We ran DFT-PBEsol on rhombohedral P₁₃C₂ (space group R-3m, rhombohedral) and found that its volume is 16.3 Å^3/atom.
When monoclinic Sn₂Ag₃ (space group C2/m, monoclinic) is calculated with MACE-MPA-0 (machine-learned potential) (remark: doubtful), the volume is 22.5 Å^3/atom.
When Ca4Ni4Ga (space group C2/m) is calculated with DFT-r2SCAN, the volume is 20.2 Å^3/atom.
When AuAg8 (space group I4/mmm) (+0.5% biaxial strain in the (001) plane) is calculated with EAM (force field), the volume is 17.0 Å^3/atom.
We ran DFT-PBEsol on tetragonal Au₂PdCoFe₄ (space group I4/mmm, tetragonal) and found that its volume is 13.2 Å^3/atom.
When cubic Cu₇LuO₁₂ (space group Im-3, cubic) is calculated with DFT-PBEsol, the volume is 9.4 Å^3/atom.
When trigonal TiSn₂S₂Se₄ (space group P3m1, trigonal) is calculated with rVV10, the volume is 24.5 Å^3/atom.
When TiAg (space group Pm-3m) is calculated with MACE-MPA-0 (machine-learned potential), the volume is 17.8 Å^3/atom. In the lab, TiAg (P4/mmm) shows a volume of 17.17 Å³/atom (diffraction).
When tetragonal CHN is calculated with rVV10 (remark: doubtful: two programs disagree under rVV10), the volume is 12.7 Å^3/atom.
We ran DFT (LDA) on tetragonal Al₄CoRu₃ (space group I4/mmm, tetragonal) (+0.5% (110) biaxial strain) and found that its volume is 12.6 Å^3/atom.
When Pb2LaNbO6 (space group C2/m) is calculated with DFT-r2SCAN, the volume is 15.6 Å^3/atom.
We ran SevenNet-0 (machine-learned potential) on rhombohedral In₂AgCo₂Pd₃ (space group R3m, rhombohedral) and found that its volume is 16.2 Å^3/atom.
We ran PET-MAD-S 1.6 (machine-learned potential) on trigonal CdPb₅Se₃Te₃ (space group P3m1, trigonal) (-1.5% (11-20) biaxial strain) and found that its volume is 30.7 Å^3/atom.
We ran DFT-r2SCAN on cubic Ru₃Si (space group Fm-3m, cubic) and found that its volume is 13.5 Å^3/atom.
When hexagonal NbInCN (space group P-6m2, hexagonal) is calculated with PET-MAD-S 1.6 (machine-learned potential), the volume is 11.9 Å^3/atom.
We ran DFT-r2SCAN on trigonal In₃Ga₉N₂ (space group P-3m1, trigonal) and found that its volume is 18.2 Å^3/atom.
When triclinic C₆H₅BrN₂ (space group P-1, triclinic) is calculated with r2SCAN+D3(BJ), the volume is 12.1 Å^3/atom.
We ran DFT-HSE06 on tetragonal Li₃CsS₂ (space group P-4m2, tetragonal) and found that its volume is 23.5 Å^3/atom.
When tetragonal FePt₂Co (space group P4/mmm, tetragonal) is calculated with EAM (force field), the volume is 12.8 Å^3/atom.
When hexagonal InPtTi (space group P-62m, hexagonal) is calculated with DFT-PBEsol, the volume is 17.3 Å^3/atom.
When rhombohedral InAg₂NaCl₆ (space group R3, rhombohedral) is calculated with MACE-MPA-0 (machine-learned potential), the volume is 25.8 Å^3/atom.
We ran DFT (LDA) on hexagonal Al₂AuAgO₄ (space group P-6m2, hexagonal) and found that its volume is 10.7 Å^3/atom.
When monoclinic AlGaInSb₃ (space group Cm, monoclinic) is calculated with DFT-HSE06, the volume is 31.0 Å^3/atom.
When monoclinic C₂₀H₂₈Cl₂O₄ (space group P2₁/c, monoclinic) is calculated with r2SCAN+D3(BJ), the volume is 9.1 Å^3/atom.